At the r2SCAN level, Mg2PbZnSe4 (Pm) shows a CBM effective mass of 0.44 m_0.

At the HISS level, the lanthanum iron carbide LaFe2C2 (I4/mmm, tetragonal) shows a calculated energy band gap of 0.0 eV.

According to PET-OMAD-S (machine-learned potential), the zirconium titanium aluminum antimonide ZrTi5AlSb2 (Amm2, orthorhombic) has a compression modulus of 111 GPa.

According to PBEsol, the titanium cobalt vanadium silicide Ti2CoVSi2 (R3m, rhombohedral) (remark: without LO-TO splitting) has a top zone-centre optical mode of 432 1/cm.

At the r2SCAN level, brownmillerite-type In2Sr2O5 (-0.8% (100) biaxial strain) shows a cell volume per atom of 16 Å^3/atom. Experiment gives unstrained In2Sr2O5 (Ima2) a volume of 15.46 Å³/atom (diffraction).

At the PBEsol level, In4GaAsSb4 (R3m, rhombohedral) shows a cell volume per atom of 32 Å^3/atom.

At the r²SCAN-L level, YV2Ru3 (P4/mmm) (at 12 GPa) (remark: doubtful: the average over energy may be far from the value at the Fermi level itself, and can even change the other way) shows a D(E) averaged from about 0.2 eV below to about 0.2 eV above EF of 0.863 states/eV per atom.

At the r2SCAN level, Hg2SnSTe2 (C2/m, monoclinic) shows a theoretical density of 8.076 g/cm3, a mean distance to the closest neighbouring atom of 2.826 angstrom, a cell parameter a of 7.424 angstrom, a unit cell dimension b of 12.72 angstrom, a c lattice constant of 7.398 angstrom and a conventional unit cell angle β of 108.2 degrees.